DFT results

compound & symmetry & lab value & functional & normalized volume derivative of the magnetic moment, (V/M)(dM/dV) & bulk modulus of elasticity [GPa] \\
\hline
MgZr2TiN & P4/mmm & - & r2SCAN meta-GGA & 1.39 & 134 \\
Mn$_{2}$CoB$_{2}$ & No. 127 & - & r2SCAN meta-GGA & 0.80 & 221 \\
Zr$_{3}$Fe$_{2}$Cu & No. 123 & - & r2SCAN meta-GGA & 3.18 & 110 \\
CoIrAl$_{2}$ & No. 123 & - & r2SCAN meta-GGA & 2.87 & 215 \\
Fe$_{5}$Zn$_{3}$ & No. 65 & - & r2SCAN meta-GGA & 0.70 & 137 \\
Mn$_{2}$VAl & No. 123 & - & r2SCAN meta-GGA & 0.96 & 108 \\
beta-TiFeH & No. 51 & - & r2SCAN meta-GGA & 3.06 & 137 \\
Ba$_{2}$CaBiO$_{6}$ & No. 148 & - & r2SCAN meta-GGA & 0.18 & 98.7 \\
MnTe2 & P-3m1 & MnTe2 (Pa-3): bulk modulus = 34.6 GPa (high-pressure neutron powder diffraction) & r2SCAN+rVV10 & 0.51 & 33.9 \\
Ba$_{3}$P & No. 63 & - & r2SCAN+rVV10 & -0.13 & 15.6 \\
CrTiSe4 & P2/m & - & r2SCAN+rVV10 & 0.29 & 30.9 \\
BaCaGa & No. 107 & - & r2SCAN meta-GGA & 0.98 & 20.7 \\
Cr$_{4}$AlSi & No. 123 & - & r2SCAN meta-GGA & 3.53 & 94.6 \\
AgCuRuF$_{6}$ & No. 102 & - & r2SCAN meta-GGA & 0.29 & 69.7 \\
BaInCr2O8 & P-3 & - & r2SCAN+U & -0.08 & 25.5 \\
Ag$_{3}$O$_{2}$(SeO$_{4}$) & No. 36 & - & r2SCAN meta-GGA & 0.51 & 56.2 \\
Ag$_{3}$MnS$_{4}$ & No. 121 & - & r2SCAN meta-GGA & 2.20 & 60.6 \\
CrPd$_{6}$Pt & No. 123 & - & r2SCAN meta-GGA & 0.75 & 186 \\
strontium cobaltate (SrCoO$_{3}$) & No. 166 & - & r2SCAN+U & 0.61 & 153 \\
MnNiRhGe & No. 119 & - & r2SCAN meta-GGA & 0.55 & 184 \\
GdRh$_{3}$ & No. 194 & - & r2SCAN meta-GGA & 0.15 & 177 \\
vanadium(IV) telluride (VTe$_{2}$) & No. 12 & - & r2SCAN+rVV10 & 0.42 & 31.2 \\
MnTaS4 & P2/m & - & r2SCAN+rVV10 & 0.44 & 30.2 \\
ordered Ba$_{1.5}$Sr$_{1.5}$Zn$_{2}$ & No. 38 & - & r2SCAN meta-GGA & -0.27 & 18.6 \\